PW91 predicts that B₂NAs (R3m) has a density of states within about 0.2 eV of the Fermi energy of 0.023 states/eV per atom.
DFT-PBE predicts that ruthenium oxide (RuO₂) (P4₂/mnm) has a density of states within about 0.2 eV of the Fermi energy of 0.577 states/eV per atom.
DFT (LDA) predicts that copper monoselenide (CuSe) (P4/nmm) has a density of states within about 0.2 eV of the Fermi energy of 0.672 states/eV per atom and an average Fermi velocity of 4.796 10⁵ m/s.
DFT (LDA) gives VZn2Ge (P4/mmm) a density of states within about 0.2 eV of the Fermi energy of 0.893 states/eV per atom, an average Fermi velocity of 3.014 10⁵ m/s and a highest spin magnetic moment among all atomic sites of 0.000 Bohr magnetons.
DFT-PBE predicts that elemental silver (Ag) (uniaxial strain ε = +2.4% along [110]) (remark: doubtful: the differences between the cells may be largely numerical noise or rounding) has a density of states within about 0.2 eV of the Fermi energy of 0.279 states/eV per atom and an average Fermi velocity of 13.88 10⁵ m/s.
DFT (r2SCAN) predicts that Heusler Co₂MnSi (remark: doubtful) has a density of states within about 0.2 eV of the Fermi energy of 0.282 states/eV per atom and a spin polarisation of the electronic states near the Fermi level of 99.23 %.
WC gives CuAu-type NiPt a density of states within about 0.2 eV of the Fermi energy of 1.507 states/eV per atom, an average Fermi velocity of 3.139 10⁵ m/s, a spin polarisation of the electronic states near the Fermi level of -40.68 % and a highest spin magnetic moment among all atomic sites of 0.677 Bohr magnetons. Experimentally, Ni0.5Pt0.5 (alloy, Fm-3m) has an ordered moment of 0.28 μB (for Ni, magnetic diffuse neutron scattering).
DFT (LDA) predicts that CaPd₅ (P6/mmm) has a density of states within about 0.2 eV of the Fermi energy of 0.823 states/eV per atom.